DFT results

Th2TcN3 in #71
functional: r2SCAN
atomic volume: 15 A^3/atom

Bi2InPSe3 in #160
functional: rev-vdW-DF2
atomic volume: 29 A^3/atom

cubic perovskite BaNbO3
functional: PBE0
atomic volume: 14 A^3/atom
experiment: volume = 13.18 Å³/atom (diffraction)

BaRh2 in Fd-3m
functional: PBEsol
atomic volume: 19 A^3/atom

LiMgPtGe in #216
functional: r2SCAN
atomic volume: 15 A^3/atom

Na2CdSnS4 in #7
functional: r2SCAN
atomic volume: 27 A^3/atom

Sc3Ni3Ga3H2 in #189
functional: r2SCAN
atomic volume: 13 A^3/atom

Zr2B2N in R-3m
functional: r2SCAN
atomic volume: 11 A^3/atom

AgSiF5 in #82
functional: r2SCAN+rVV10
atomic volume: 13 A^3/atom

ZnInAlS3 in #160
functional: r2SCAN
atomic volume: 20 A^3/atom

Cs5AgCl4 in #166
functional: r2SCAN
atomic volume: 45 A^3/atom

HfNI in Cmcm
functional: r2SCAN+D4
atomic volume: 25 A^3/atom

KTa2S4 in #25
functional: r2SCAN+rVV10
atomic volume: 22 A^3/atom

LiPdF2 in #166
functional: r2SCAN
atomic volume: 11 A^3/atom

α-UO3 in #164
functional: r2SCAN+D4
atomic volume: 13 A^3/atom
experiment: UO3 (Pm-3m): volume = 17.82 Å³/atom (diffraction)

ZnHf(CN2)3 in #188
functional: r2SCAN
atomic volume: 13 A^3/atom

Tl2Sb in #189, treated as non-magnetic
functional: r2SCAN
atomic volume: 32 A^3/atom

Li2Mo3Ir15 in P2/m
functional: r2SCAN
atomic volume: 14 A^3/atom

RbNbWO6 in #76
functional: r2SCAN
atomic volume: 16 A^3/atom

MAX-phase Cr2GaN
functional: r2SCAN+rVV10
atomic volume: 12 A^3/atom

AgHg2AlS4 in #121
functional: r2SCAN
atomic volume: 24 A^3/atom

TiNbB4 in #47
functional: r2SCAN
atomic volume: 9 A^3/atom

LiPd2H2 in I4/mmm
functional: r2SCAN
atomic volume: 10 A^3/atom

NaNbS6 in #9
functional: r2SCAN
atomic volume: 22 A^3/atom

ZnGeAsP in #3
functional: HSE06
atomic volume: 21 A^3/atom

Li2MgSn in #216
functional: r2SCAN
atomic volume: 19 A^3/atom

Au2InPb2Bi in P-4m2
functional: r2SCAN
atomic volume: 27 A^3/atom

ZrOS in #198
functional: r2SCAN
atomic volume: 16 A^3/atom
experiment: volume = 15.40 Å³/atom (diffraction)

AgRh(CO3)2 in R-3c
functional: r2SCAN+D4
atomic volume: 11 A^3/atom

LaCoBeSi2 in #107
functional: r2SCAN
atomic volume: 16 A^3/atom

NiAs-type RhBi
functional: r2SCAN
atomic volume: 21 A^3/atom
experiment: volume = 20.55 Å³/atom (diffraction)

Tl2I3Br in #12
functional: r2SCAN+rVV10
atomic volume: 37 A^3/atom